Simulation summary

## KScTeSe (space group P1)
HSE results
atomic volume: 29 Å³/atom

## Au1 Ca1 F5 (space group P-1, triclinic)
SevenNet-0 (machine-learned potential) results
atomic volume: 19 Å³/atom

## Eu1 Si2 (space group I4/mmm, tetragonal)
GGA-PBEsol results
atomic volume: 22 Å³/atom
experiment: Eu1 Si2 (P6/mmm): volume = 21.24 Å³/atom (diffraction)

## cinnabar (HgS), +1% isotropic strain within the (0001) plane
HSE06+D3(BJ) results
atomic volume: 23 Å³/atom
experiment: unstrained HgS (P3221): volume = 23.55 Å³/atom (diffraction)

## ScPdGa (space group P-6m2)
GGA-PBEsol results
atomic volume: 17 Å³/atom

## Ag1 As1 K2 (space group Cmcm, orthorhombic)
HSE results
atomic volume: 30 Å³/atom
experiment: Ag1 As1 K2 (C2221): volume = 29.86 Å³/atom (diffraction)

## CsCaSbBr6 (space group P312)
PET-OMAD-S (machine-learned potential) results
atomic volume: 41 Å³/atom

## Al5 As5 Ga2 P2 (space group R3m, rhombohedral)
GGA-PBEsol results
atomic volume: 22 Å³/atom

## Pt1 Ta1 (space group P4/nmm, tetragonal), +3% isotropic strain within the (100) plane
EAM (force field) results
atomic volume: 17 Å³/atom

## Al3 As4 In1 (space group P3m1, trigonal)
GFN1-xTB (tight binding) results
atomic volume: 23 Å³/atom

## LaPdSi (space group P-6m2), +1.2% uniaxial strain along [1-100]
HISS+SOC results
atomic volume: 22 Å³/atom

## C1 Cu1 Nb2 S2 (space group P3m1, trigonal)
GGA-PBEsol results
atomic volume: 14 Å³/atom